MoSi2 (Cmcm)
functional: PBEsol
V/N: 13.5 Å3/atom
measured: MoSi2 (I4/mmm): volume 13.42 Å³/atom (diffraction)

CaNbO2 (R-3m)
functional: PBEsol
V/N: 11.5 Å3/atom

TiGa7 (Fm-3m)
functional: SevenNet-l3i5 (machine-learned potential)
V/N: 17.2 Å3/atom

MnCoFe6Pt2Ni6 (Cm)
functional: PET-OMat-S (machine-learned potential)
V/N: 12.0 Å3/atom

PbCd4Se5 (Imm2), -1.5% uniaxial strain along [001]
functional: PET-MAD-S 1.6+D3(BJ) (machine-learned potential)
V/N: 30.2 Å3/atom

Ni2AuCuSn4 (P-3m1)
functional: r²SCAN+rVV10
V/N: 18.4 Å3/atom

Al (Fm-3m), at 5 GPa
functional: TM
V/N: 15.0 Å3/atom
measured: Al (Fm-3m) at ambient pressure: volume 16.60 Å³/atom (diffraction)

HfTi2Mo2N5 (R-3m)
functional: BEEF-vdW
V/N: 10.3 Å3/atom